DFT results

CCa2Ge2Mn2 in C2/m was studied in PET-OMat-S (machine-learned potential), where its average volume per atom equals 17.3 A^3/atom.

Within vdW-DF3-opt2, CHf4N3 in Cmmm is found to have an average volume per atom of 11.7 A^3/atom.

Within HSE, Pb2HgSn3S6 (lead mercury tin sulfide) in C2/m is found to have an average volume per atom of 25.9 A^3/atom.

LaYAg2Te4 in P21 was studied in MACE-MPA-0+D3(BJ) (machine-learned potential), where its average volume per atom equals 29.8 A^3/atom.

BaPtO3 in Cmcm was studied in r²SCAN, where its average volume per atom equals 13.8 A^3/atom.

Within optB88-vdW, BaNiO3 (barium nickel oxide) in P63mc (-3% uniaxial strain along [11-20]) (remark: doubtful) is found to have an average volume per atom of 13.1 A^3/atom. When unstrained BaNiO3 (P63mc) is measured, the volume is 13.20 Å³/atom (diffraction).

Zr3P4 in I-43d was studied in GGA-PBEsol, where its average volume per atom equals 16.9 A^3/atom.

Within PET-OMAD-S (machine-learned potential), CsGaTe2 (cesium gallium telluride) in C2 is found to have an average volume per atom of 44.9 A^3/atom. When CsGaTe2 (C2/c) is measured, the volume is 38.40 Å³/atom (diffraction).

Within r2SCAN+rVV10, Sn3O4 (tin oxide) in P21/c (+2.4% biaxial strain in the (100) plane) is found to have an average volume per atom of 16.7 A^3/atom.

Within r²SCAN, AlAsInSb in Pmm2 is found to have an average volume per atom of 28.7 A^3/atom.

Within GGA-PBEsol, intermetallic W2NiAl3 in R-3m is found to have an average volume per atom of 13.5 A^3/atom.

BrHIY in P63mc (at 2 GPa) was studied in vdW-DF-cx, where its average volume per atom equals 22.3 A^3/atom.

Au4TeSe in P4mm was studied in optB88-vdW, where its average volume per atom equals 25.9 A^3/atom.

Within optB88-vdW, YWN3 in Cmcm is found to have an average volume per atom of 13.7 A^3/atom.

Within HISS+SOC, Cu2CdSiSe2Te2 in C2 is found to have an average volume per atom of 25.1 A^3/atom.

Within r²SCAN, half-Heusler GeHfPt (+1.6% biaxial strain in the (111) plane) is found to have an average volume per atom of 19.6 A^3/atom.

Within r²SCAN, CMgO3 in P321 (+2% uniaxial strain along [0001]) is found to have an average volume per atom of 9.5 A^3/atom. In the lab, unstrained CMgO3 (R-3c) shows a volume of 9.32 Å³/atom (diffraction).

Within r²SCAN, intermetallic Ag3Ga in Pm-3m is found to have an average volume per atom of 16.9 A^3/atom.

Within HSE, Cu6S2Se in I4/mmm is found to have an average volume per atom of 15.2 A^3/atom.

Al4NP2Sb in P-4m2 (+0.8% biaxial strain in the (110) plane) was studied in GGA-PBEsol, where its average volume per atom equals 19.1 A^3/atom.

Within GFN1-xTB (tight binding), Ge7Sn9 in P3m1 is found to have an average volume per atom of 29.0 A^3/atom.

Zr3S2Se4 in R3 (at 1.5 GPa) was studied in vdW-DF3-opt1, where its average volume per atom equals 22.8 A^3/atom.

intermetallic Pd3PtAu2In6 in Immm was studied in r²SCAN, where its average volume per atom equals 18.3 A^3/atom.

Within HSE06+D3(BJ), ZrSnSe4 (zirconium tin selenide) in P2/m is found to have an average volume per atom of 24.8 A^3/atom.